compound & symmetry & case & method & remark & result & observed \\
\hline
C1b AuMnSn & - & $\mathrm{Zn_{Mn}}$ center, 12.5% Zn & GGA-PBEsol & - & lattice parameter along the a axis 6.266 Å; avg. dopant–NN distance (4 neighbors) 2.705 Å; relative variation of the volume per atom 0.186 % & - \\
InAl$_2$N$_3$ & P3m1, no. 156 & $\mathrm{V_{N}}^{0}$ center (site 3 of 6), 48-atom cell & r²SCAN & - & mean radial shift ⟨Δr⟩ of the defect's first neighbours (negative if inward) 0.022 Å; max. displacement of host atoms 0.472 Å & - \\
HfMoC$_2$ & P$\bar{3}$m1, no. 164 & $\mathrm{Nb_{Hf}}$ center, 1 in 9 & MACE-MPA-0 (machine-learned potential) & - & ΔE$_{sub}$ 0.49 eV & - \\
CsCl-type LiAg & - & (110)-oriented surface, 4.4 Å film & LDA (VWN) & doubtful & average DOS within approximately ±0.2 eV of the Fermi level 0.328 states/eV per atom & - \\
SiGe$_5$N$_8$ & Cc, no. 9 & $\mathrm{Si_{Ge}}^{0}$ center (site 1 of 5), 28-atom cell, from the pure elements & GGA-PBE & doubtful: it includes the strain energy of another functional's geometry & defect formation energy -2.58 eV & - \\
orthorhombic cesium lead bromide & Pnma, no. 62 & (010)-oriented surface, 6.8 Å film & GGA-PBEsol & - & ionization potential (IP) 5.85 eV & CsPbBr3 (orthorhombic perovskite, Pnma): ionisation energy 6.53 eV (film, UPS with fitted band onset) \\
YSc$_2$InN$_4$ & I$\bar{4}$m2, no. 119 & - & HSEsol & - & calculated lowest direct band-gap energy E$_{dir}$ 1.756 eV & - \\
GeBiTe$_2$ & P2/m, no. 10 & - & GGA-PBEsol & - & formation energy from the elements -0.02 eV per atom & - \\